FeVO₄ (iron vanadium oxide) (space group No. 65) by LDA => mean atomic volume 8.9 Å3/atom; vs measured: FeVO4 (Cmcm): volume 11.86 Å³/atom (diffraction)
CaGe₂ (calcium germanide) (space group No. 139) by PBE => mean atomic volume 22.4 Å3/atom
NiSi2 (space group I4/mmm) by PET-OMat-S (machine-learned potential) => mean atomic volume 12.8 Å3/atom; vs measured: NiSi2 (Fm-3m): volume 13.17 Å³/atom (diffraction)
Cd₂AlIn₃O₈ (cadmium aluminum indium oxide) (space group No. 166), (0001) biaxial strain, ε = +2.4% by PBE => mean atomic volume 13.9 Å3/atom
GeSi₃C₃Sn (space group No. 156) by TPSS => mean atomic volume 14.2 Å3/atom
Zr₂CO (space group No. 166), 7.5 GPa by SevenNet-l3i5 (machine-learned potential) => mean atomic volume 12.4 Å3/atom
TlAl2 (space group P-3m1) by PBEsol => mean atomic volume 20.9 Å3/atom
AuO₂ (gold oxide) (space group No. 69), (001) biaxial strain, ε = -1.5% by LDA => mean atomic volume 13.8 Å3/atom
BaCO₃ (space group No. 12) by SevenNet-l3i5 (machine-learned potential) => mean atomic volume 16.4 Å3/atom; vs measured: BaCO3 (Pnma): volume 15.22 Å³/atom (diffraction)
Rb₂PbPBr (space group No. 65) by SCAN => mean atomic volume 38.5 Å3/atom
InGaAlAs₃ (indium gallium aluminum arsenide) (space group No. 8), uniaxially strained by +0.5% along [001] by PBEsol => mean atomic volume 24.5 Å3/atom
NaLaHfZrO₆ (space group No. 216) by SevenNet-0 (machine-learned potential) => mean atomic volume 14.2 Å3/atom
ScInO₃ (scandium indium oxide) (space group No. 161), (0001) biaxial strain, ε = -1.5% by PBE => mean atomic volume 12.4 Å3/atom
PbS (lead sulfide) (space group No. 63) by LDA => mean atomic volume 24.0 Å3/atom; vs measured: PbS (Fm-3m): volume 26.06 Å³/atom (250 K, diffraction)
ordered ZnS₀.₇₅Se₀.₂₅ (space group No. 6) by Stillinger-Weber (force field) => mean atomic volume 20.7 Å3/atom
GaAlO₃ (gallium aluminum oxide) (space group No. 8), (100) biaxial strain, ε = +0.75% by PBEsol => mean atomic volume 10.1 Å3/atom
cubic GeTe (space group Fm-3m) by PBEsol => mean atomic volume 25.6 Å3/atom; vs measured: volume 27.16 Å³/atom (diffraction)
In-Cu-Sn-Bi compound InCuSnBi (space group No. 156) by rev-vdW-DF2 => mean atomic volume 26.4 Å3/atom
Eu₃Ir₄Ge₄ (europium iridium germanide) (space group No. 217) by PBE+U => mean atomic volume 21.1 Å3/atom
In5Sb4Bi (space group R3m), +2.25% uniaxial strain along [0001] by PET-OMAD-S+D3(BJ) (machine-learned potential) => mean atomic volume 34.4 Å3/atom
Co-Cu-Al compound CoCu₃Al₅ (space group No. 10), 6 GPa by EAM (force field) => mean atomic volume 15.8 Å3/atom
ordered Cs₀.₅Rb₀.₅Cl₄ (space group No. 7), (100) biaxial strain, ε = +1.5% by MACE-MPA-0 (machine-learned potential) => mean atomic volume 35.1 Å3/atom
zinc-blende SiGe (space group F-43m) by r2SCAN => mean atomic volume 21.4 Å3/atom
Bi₂SbSe₃ (space group No. 164) by r2SCAN => mean atomic volume 27.3 Å3/atom